Computed values

Zn4Se2TeS (Pm), superlattice, 1/1 stacking / optB88-vdW / enthalpy of formation: -0.6 eV/atom
ZrSnS2Se2 (C2), superlattice, 1/1 stacking / GGA-PBE / enthalpy of formation: -0.7 eV/atom
cubic CsCdCl3 / PBEsol+D3(BJ) (remark: doubtful: it includes the strain energy of another functional's geometry) / enthalpy of formation: -1.6 eV/atom; vs lab value: CsCdCl3 (6-layer polytype, P63/mmc): formation enthalpy = -873 kJ/mol, or -1.81 eV/atom (powder, 298.1 K, solution calorimetry)
HfZrN2 (C2/m) / PET-OMAD-S (machine-learned potential) / enthalpy of formation: -2.0 eV/atom
Zn2STe (P-4m2) / GGA-PBE / enthalpy of formation: -0.6 eV/atom
Cd4Zn2Se3S3 (Pm), superlattice, 1/1 stacking / revPBE+D3(BJ) (remark: doubtful: it includes the strain energy of another functional's geometry) / enthalpy of formation: -0.6 eV/atom
YTiC4 (Pmmm) / GGA-PBE (remark: doubtful: it includes the strain energy of another functional's geometry) / enthalpy of formation: 0.1 eV/atom
BaAsP (P6/mmm), superlattice, 1/1 stacking / SCAN (remark: doubtful: it includes the strain energy of another functional's geometry) / enthalpy of formation: -0.8 eV/atom
TiWSeS (P3m1) / PET-OMAD-S (machine-learned potential) / enthalpy of formation: -0.7 eV/atom
KNaLi2Te2 (Pmma), superlattice, 1/1 stacking / SCAN (remark: doubtful: it includes the strain energy of another functional's geometry) / enthalpy of formation: -1.2 eV/atom
GaSe, sheet / DFT-LDA (remark: doubtful: it includes the strain energy of another functional's geometry) / enthalpy of formation: -0.5 eV/atom
CoNiSi2Ge2 (P4mm), superlattice, 1/1 stacking / r²SCAN (remark: doubtful: it includes the strain energy of another functional's geometry) / enthalpy of formation: -0.2 eV/atom